Computed values

| Crystal | Space group | System | Functional | Remark | Bulk modulus K [GPa] | experiment |
|---|---|---|---|---|---|---|
| TaTiW2 | Pmmm, orthorhombic | 3 + 3 superlattice | EAM (force field) | - | 234 | - |
| Ba3PtPd4Au4 | C2/m | 1 + 1 superlattice | PET-OMat-S (machine-learned potential) | - | 82 | - |
| ordered Sc0.5In0.5N | Pmn2_1, orthorhombic | 2 + 2 superlattice | r2SCAN | - | 143 | - |
| YBiO3 | P-3m1, trigonal | 2 + 2 superlattice | PBEsol | - | 139 | - |
| SnPbSb2O4ICl | Cm, monoclinic | 2 + 2 superlattice | PBEsol | - | 42 | - |
| ZrSnS2TeSe | Pc, monoclinic | 2 + 2 superlattice | SevenNet-l3i5 (machine-learned potential) | - | 28 | - |
| YInAl2 | P4/mmm, tetragonal | - | PBEsol | - | 74 | - |
| V4MnCrAl2 | P-4m2, tetragonal | 1 + 1 superlattice | PET-OMat-S (machine-learned potential) | - | 145 | - |
| Pd4NiCu3 | P4/mmm, tetragonal | - | PBEsol | - | 190 | - |
| FeCoNiPt | Pm, monoclinic | 2 + 2 superlattice | EAM (force field) | - | 177 | - |
| NaLaNiCuAs2 | P-6m2, hexagonal | 2 + 2 superlattice | r2SCAN | - | 56 | - |
| 1T-PtSe2 | P-3m1, trigonal | - | BEEF-vdW | doubtful: it relaxed to a cell whose proportions differ from the given one's by over 8% | 21 | - |
| Co4ZrTiSi4 | P4/mmm, tetragonal | 1 + 1 superlattice | PET-OMat-S (machine-learned potential) | - | 174 | - |
| ceria (CeO2) | - | - | rev-vdW-DF2 | - | 172 | bulk modulus = 204 GPa (fluorite, 300 K) |
| YBiO4 | C2/c, monoclinic | - | SevenNet-l3i5 (machine-learned potential) | - | 116 | - |
| FrKAu2Te2 | P-3m1, trigonal | - | PET-MAD-S 1.6 (machine-learned potential) | - | 32 | - |
| VCrN | P31m, trigonal | 1 + 1 superlattice | PBEsol | - | 300 | - |
| Al6N3P2As | Pm, monoclinic | - | SevenNet-0 (machine-learned potential) | - | 100 | - |
| hcp Au | P63/mmc | - | HSE06 | - | 147 | Au (fcc, Fm-3m): bulk modulus = 180 GPa |
| Ta4VW | Pmmm, orthorhombic | 1 + 1 superlattice | PBEsol | - | 220 | - |
| TaPtSe4 | P-3m1 | 2 + 2 superlattice | r2SCAN+D3(BJ) | - | 42 | - |
| CoCuPtAl2 | Pmn2_1, orthorhombic | 2 + 2 superlattice | PET-OMat-S (machine-learned potential) | - | 147 | - |
| LaCoGeP | P4/nmm | - | PET-OMat-S (machine-learned potential) | - | 84 | - |
| Fe2CoNi4W | P4/mmm, tetragonal | 1 + 1 superlattice | PET-OMat-S (machine-learned potential) | - | 188 | - |
| BSi2As | I-42d, tetragonal | - | PET-MAD-S 1.6 (machine-learned potential) | - | 107 | - |
| SrInBi2 | P4/mmm, tetragonal | - | PET-MAD-S 1.6 (machine-learned potential) | - | 39 | - |
| SrNiCu2 | R3m, rhombohedral | - | PET-OMat-S (machine-learned potential) | - | 60 | - |
| ordered Ir2Si0.5Ge0.5 | P2_1/c, monoclinic | 2 + 2 superlattice | PET-OMat-S (machine-learned potential) | - | 255 | - |
| AlAg | P-6m2, hexagonal | 3 + 3 superlattice | HSE06 | - | 85 | - |
| PdNi3 | P63/mmc | - | PET-OMat-S (machine-learned potential) | - | 187 | - |
| ZrCuGeP | P4/nmm | - | PET-OMAD-S (machine-learned potential) | - | 132 | - |
| Pb2SeS | P4/nmm | 2 + 2 superlattice | PBEsol | - | 56 | - |